First-principles data

Formula	Symmetry	Case	Functional	Remark	Volume [Å³/atom]	lab value
YKF₄	R3̄m, rhombohedral	-	DFT-PBEsol	-	15.7	YKF4 (P32): volume = 16.39 Å³/atom (293 K, diffraction)
α-quartz SiO₂	P3₂21, trigonal	-1.5% biaxial strain in the (0001) plane	Tersoff (force field)	-	13.5	unstrained SiO2 (P3221): volume = 12.56 Å³/atom (diffraction)
SnBaAu₂O₄	P3̄m1, trigonal	-	DFT-PBE	-	19.8	-
ScTlSe2	R-3m	-	PET-OMat-S (machine-learned potential)	-	26.6	-
Pb₂Cd₃Pt₃	Pmm2, orthorhombic	-	PET-OMat-S (machine-learned potential)	-	21.7	-
SnSi₉	I4̄m2, tetragonal	-	SevenNet-l3i5 (machine-learned potential)	-	21.8	-
MoWGeSi₃	P4mm, tetragonal	-	DFT-r2SCAN	-	13.8	-
NiPd₃Si₈	Cmmm, orthorhombic	-	DFT (LDA)	-	15.0	-
AlBi₂ScO₆	R3, rhombohedral	-	DFT-PBEsol	-	13.0	-
CdRbGeAs₂	P1̄, triclinic	-1.2% uniaxial strain along [100]	DFT-PBE	-	29.2	unstrained CdRbGeAs2 (P-1): volume = 27.30 Å³/atom (173 K, diffraction)
SnHfGeSi₃N₈	Pm, monoclinic	at 1.5 GPa	DFT-PBE	-	12.7	-
Co₄NbTa	P3̄m1, trigonal	-1% biaxial strain in the (0001) plane	MACE-MPA-0 (machine-learned potential)	-	12.7	-
BiSn₂ScO₆	Imm2, orthorhombic	-	MACE-MPA-0+D3(BJ) (machine-learned potential)	-	15.3	-
BiMg	P6̄m2, hexagonal	-2% biaxial strain in the (0001) plane	DFT-r2SCAN	doubtful: it relaxed to a cell whose proportions differ from the given one's by over 8%	27.1	-
WAs	I4₁md, tetragonal	-	DFT-PBEsol	-	16.0	-
AuAgS	Fddd, orthorhombic	-	PET-OMat-S (machine-learned potential)	-	21.6	-